Formula, System, Method, Remark, Top optical phonon [cm-1], measured
tetragonal rutile SnO2, at 12 GPa, rigid-ion Morse (force field), without LO-TO splitting, 926, "SnO2 (rutile, P42/mnm) at ambient pressure: highest zone-centre phonon 776 cm⁻¹ (B2g Raman)"
zinc blende ZnO, -2% biaxial strain in the (111) plane, PET-MAD-S 1.6 (machine-learned potential), without LO-TO splitting, 415, "unstrained ZnO (P63mc): highest zone-centre phonon 551.7 cm⁻¹ (single crystal, 10 K, inelastic neutron scattering)"